Simulation summary

Compound & Space group & Case & Method & Remark & Highest zone-center phonon [cm-1] & experiment \\
\hline
GeF$_{2}$ & Pnma & - & PBE & without LO-TO splitting & 519 & - \\
NiAu$_{2}$Fe & P4/mmm & - & PET-OMat-S (machine-learned potential) & not the ground state; without LO-TO splitting & 206 & - \\
defect chalcopyrite Ga$_{2}$HgS$_{4}$ & - & ε$_{biax}$ = +0.5% in the (001) plane & PBEsol & without LO-TO splitting & 357 & - \\
Bi$_{2}$Ba$_{2}$Te$_{5}$ & P-3m1 & lattice fixed to that of Pb$_{2}$Bi$_{2}$Te$_{5}$ & r²SCAN+rVV10 & without LO-TO splitting & 134 & - \\
Cu2TeSe & P-6m2 & -3% biaxial strain in the (0001) plane & PBE & without LO-TO splitting & 153 & - \\
cubic BaTiO3 & Pm-3m & +1% biaxial strain in the (001) plane & rigid-ion Morse (force field) & without LO-TO splitting & 643 & unstrained BaTiO3 (P4mm): highest zone-centre phonon = 519 cm⁻¹ (polycrystal, Raman) \\
In2AlAs2Sb & Imm2 & -2% uniaxial strain along [001] & CHGNet 0.3.0 (machine-learned potential) & without LO-TO splitting & 259 & - \\
GeSi3O8 & C2/m & -1.6% biaxial strain in the (001) plane & SevenNet-0 (machine-learned potential) & without LO-TO splitting & 930 & - \\